[SevenNet-l3i5 (machine-learned potential)] InO7Ru2Y (Imma) (remark: not the ground state): cell volume per atom = 12.0 Å^3/atom
[r2SCAN+D3(BJ)] α-F2Kr, 1 GPa (remark: without LO-TO splitting): highest-frequency Γ mode without LO–TO splitting = 499 1/cm
[LDA] MgRhSc2 (P4/mmm): B0 = 75 GPa
[r2SCAN] AuCuI6Tl2 (I4/mmm): me* = 0.22 m_0
[HSE06] Sr2Lu2O5 (P4/mmm): me* = 0.37 m_0
[HSE06] In2OTi6 (Fm-3m): cell volume per atom = 15.9 Å^3/atom
[SevenNet-0 (machine-learned potential)] As2BaMn2 (I4/mmm): cell volume per atom = 21.0 Å^3/atom
[r2SCAN] Ba4O3 (R-3m), at 1 GPa: electronic density of states near the Fermi level (within about 0.2 eV) = 0.356 states/eV per atom
[rSCAN] CW (P4/nmm): electronic density of states near the Fermi level (within about 0.2 eV) = 0.457 states/eV per atom, Fermi-surface average of vF = 7.506 10⁵ m/s
[PBEsol] Ba2InZn2 (C2/c) (remark: without LO-TO splitting): highest-frequency Γ mode without LO–TO splitting = 130 1/cm
[PET-MAD-S 1.6 (machine-learned potential)] high-temperature tetragonal NbO5P: cell volume per atom = 12.1 Å^3/atom [experiment: NbO5P (P4/n): volume 11.97 Å³/atom (diffraction)]
[PBEsol] Ba2F2O3Ti (P4/nmm): me* = 0.82 m_0
[HSE06] Ag2HgGeSe4 (Pmn21): calculated smallest valence-to-conduction band gap at the same k-point = 0.592 eV
[r2SCAN] TiPt3Al5 (Imm2), +1% uniaxial strain along [100]: electronic density of states near the Fermi level (within about 0.2 eV) = 0.542 states/eV per atom, elastic strain energy = 0.748 meV/atom, applied uniaxial stress (σ > 0 for tension) = 1.506 GPa
[MACE-MPA-0 (machine-learned potential)] F6FeHf (R-3) (remark: without LO-TO splitting): highest-frequency Γ mode without LO–TO splitting = 612 1/cm
[PBEsol] Mo2Nb2V3 (R-3m) (remark: without LO-TO splitting): highest-frequency Γ mode without LO–TO splitting = 267 1/cm
[HSE06] As6B4GaIn (Cm), -2% uniaxial deformation along [001]: calculated smallest valence-to-conduction band gap at the same k-point = 1.020 eV, elastic strain energy = 4.789 meV/atom, applied uniaxial stress (σ > 0 for tension) = -4.405 GPa
[r2SCAN] Ba2Cu3FeGa10 (Cm), 5 GPa: maximum first-shell Cu–neighbour separation r_max = 2.584 angstrom, relative change in volume ΔV/V0 = -6.330 %
[HSE06] Ba2TaPbO6 (P4/mmm): cell volume per atom = 15.4 Å^3/atom
[HSE06+D3] Cl2FLa (R3m), 4 GPa (remark: doubtful: two programs disagree under rev-vdW-DF2): calculated smallest valence-to-conduction band gap at the same k-point = 6.180 eV
[rev-vdW-DF2] W2VS3Se3 (Cm), +1.5% biaxial strain in the (100) plane: electronic density of states near the Fermi level (within about 0.2 eV) = 0.410 states/eV per atom, elastic strain energy = 3.045 meV/atom, average in-plane normal stress (+ tensile, − compressive) = 1.778 GPa
[PET-MAD-S 1.6 (machine-learned potential)] Rh4SnZn3 (I4/mmm): lowest optical-branch frequency at the BZ center (negative for an imaginary mode) = 110.6 1/cm
[PBEsol0] AuLa3O6 (P2/m): calculated smallest valence-to-conduction band gap at the same k-point = 4.021 eV
[PBEsol] Sr2FeCuO4 (C2/m), at 1.5 GPa: cell volume per atom = 14.4 Å^3/atom